According to optB86b-vdW, Cd2Be2S3Se (Amm2) (at 10 GPa) has a volume of 17.9 Å³/atom. At the DFT-PBEsol level, TlPdF3 (#221) shows a density of states within about 0.4 eV of the Fermi level of 0.277 states/eV per atom. According to HSE06+D3, Mo2WSe6 (#8) has a lowest optical phonon at the zone centre (negative if imaginary) of 118.5 cm⁻¹. According to r2SCAN0, RbBaSbCl6 (#149) has a calculated band gap of 5.31 eV. At the DFT-PBEsol level, K3Cu3P2 (#166) (at 2 GPa) shows a volume of 21.2 Å³/atom. In experiments on K3Cu3P2 (R-3m) at ambient pressure, the volume is 23.53 Å³/atom (diffraction). According to PET-MAD-S 1.6 (machine-learned potential), InGaCdO4 (R3m) (remark: without LO-TO splitting) has a highest zone-center phonon frequency of 623 cm-1. According to r2SCAN+D3(BJ), SOI2 (#11) has a lowest optical phonon at the zone centre (negative if imaginary) of 26.29 cm⁻¹. According to DFT-PBEsol, Mg2Cd3S3Se2 (R3m) has a mean electron effective mass of 0.14 m_e. At the DFT-PBEsol level, LaAgSi (#109) (remark: without LO-TO splitting) shows a highest zone-center phonon frequency of 304 cm-1. According to DFT-PBEsol, HfZr2C3 (#156) (remark: without LO-TO splitting) has a highest zone-center phonon frequency of 663 cm-1. According to DFT-PBEsol, Ca2AsF (#59) has a transverse speed of sound in a polycrystal of 3.069 km/s and an elastic Debye temperature of 363.6 K. At the WC level, antiperovskite Co4N (+1% uniaxial strain along [111]) shows a net magnetic moment of 1.24 μB/atom. According to DFT-r2SCAN, HfZr4 (#71) has a lowest optical phonon at the zone centre (negative if imaginary) of 70.99 cm⁻¹. According to DFT-r2SCAN, KTlCu4Nb2S8 (Pm) has a calculated smallest direct gap of 1.774 eV. At the vdW-DF-cx level, VNb2C2 (#166) shows a formation energy of -0.56 eV/atom. At the DFT-r2SCAN level, W2CSi (#44) shows a density of states within about 0.2 eV of the Fermi level of 0.229 states/eV per atom, a mean Fermi velocity of 4.802 10⁵ m/s, a Drude plasma energy (mean over directions) of 3.472 eV and a resistivity times mean free path, ρλ (mean over directions) of 22.90 10⁻¹⁶ Ω m².